Compound  Symmetry  Case  Theory  Remark  Result  measured
In4N2PAs  P3m1  -  r²SCAN  -  density of electronic states g(E) within roughly 0.2 eV on either side of the Fermi level 0.088 states/eV per atom  -
LiTlS  P3m1  -  HSEsol  -  calculated minimum direct band gap 2.478 eV  -
FePtF6  R-3  on the lattice of CuPtF6  PET-OMat-S (machine-learned potential)  without LO-TO splitting  highest optical phonon frequency at Γ 638 cm^-1  -
TaN  P-62m  +0.8% biaxial strain in the (0001) plane  HISS+SOC  -  density of electronic states g(E) within roughly 0.2 eV on either side of the Fermi level 0.062 states/eV per atom; E_strained − E_unstrained 3.472 meV/atom; half-trace of the in-plane stress tensor (compression negative) 6.189 GPa  -
Pt5AgP  P4/mmm  -  r²SCAN  -  heat of formation -0.2 eV per atom  -
L12 TiCo3  Pm-3m  +2.4% biaxial strain in the (110) plane, other dimensions held  LAK  doubtful  density of electronic states g(E) within roughly 0.2 eV on either side of the Fermi level 0.620 states/eV per atom; avg. Fermi velocity vF 2.992 10⁵ m/s; near-EF spin polarization -81.52 %; maximum local spin moment 1.469 μB  -
CaZnSi2N4  I-4  -  PET-MAD-S 1.6 (machine-learned potential)  -  elastic stiffness coefficient c44 135.4 GPa; ν (Hill average) 0.280; longitudinal acoustic velocity (polycrystalline average) 8.310 km s⁻¹; S-wave velocity of the polycrystalline material 4.593 km s⁻¹; Debye temperature derived from elastic moduli 680.0 K  -
SiSe2  I-42d  +3.6% biaxial strain in the (001) plane, other dimensions held  GLLB-SC  -  calculated minimum direct band gap 4.407 eV  -
Mo2Ru3Ni  P-6m2  +4.5% shear strain between [11-20] and [1-100]  HISS  -  density of electronic states g(E) within roughly 0.2 eV on either side of the Fermi level 0.594 states/eV per atom; near-EF spin polarization -3.03 %; maximum local spin moment 0.971 μB  -
La2CuO2  I4/mmm  -  HSE06  -  compression modulus 58 GPa  -
Ru5Ni  P-6m2  +2.4% uniaxial strain along [1-100]  r²SCAN  without LO-TO splitting  highest optical phonon frequency at Γ 268 cm^-1  -
ZnPtAs  F-43m  on the lattice of MgPtAs  r²SCAN  -  mean distance to the closest neighbouring atom 2.624 Å; mean distance between the zinc site and the 4 closest atoms 2.624 Å  -
Heusler MnCo2Ge  -  -  optB88-vdW+SOC  -  magnetization M 1.2 μB/atom  saturation moment per atom = 1.278 μB (saturation magnetisation)
MnGaSn  I4mm  +1% biaxial strain in the (001) plane  HSE06  -  magnetization M 0.0 μB/atom  -
half-Heusler TaIrGe  -  on the lattice of TaIrSi  rev-vdW-DF2  -  calculated minimum direct band gap 1.643 eV  -
Cd2P2O7  C2/m  -  HSE06  -  calculated Eg 4.9 eV  -
ScIrFeGa  F-43m  -  r²SCAN+SOC  -  density of electronic states g(E) within roughly 0.2 eV on either side of the Fermi level 1.494 states/eV per atom; maximum local spin moment 2.594 μB; maximum on-site orbital magnetic moment (absolute value) 0.201 μB  -
Mg3BN3  P4/mmm  -3% biaxial strain in the (001) plane  LDA  -  E_strained − E_unstrained 19.62 meV/atom; half-trace of the in-plane stress tensor (compression negative) -10.63 GPa  -
Nb3VP4  P3m1  on the lattice of Hf3VP4  PET-OMat-S (machine-learned potential)  -  wavenumber of the lowest-lying optical phonon at the Brillouin zone centre (negative if imaginary) 90.45 cm^-1  -
ZrTi2AlB  P4/mmm  -  HSE06  -  elastic stiffness coefficient c33 336.6 GPa; elastic stiffness coefficient c44 81.13 GPa; ν (Hill average) 0.193; longitudinal acoustic velocity (polycrystalline average) 7.881 km s⁻¹; S-wave velocity of the polycrystalline material 4.863 km s⁻¹; Debye temperature derived from elastic moduli 625.4 K  -
ordered In0.75Ga0.25Sb  Pmm2  -  PET-MAD-S 1.6 (machine-learned potential)  -  wavenumber of the lowest-lying optical phonon at the Brillouin zone centre (negative if imaginary) 44.18 cm^-1; Tr(κL)/3 at room temperature 11.01 W/mK; average κL at room temperature (isotopically pure) 11.07 W/mK  -
LaAu2Al  R-3m  -  HSE12s  without LO-TO splitting  highest optical phonon frequency at Γ 256 cm^-1  -
HfZrCu  P4/mmm  -  HSE12+SOC  doubtful: the average over energy may be far from the value at the Fermi level itself, and can even change the other way  density of electronic states g(E) within roughly 0.2 eV on either side of the Fermi level 0.347 states/eV per atom  -
ordered LiCl0.5Br0.5  P-4m2  at 1 GPa  r²SCAN  -  volume 22 Å3/atom  -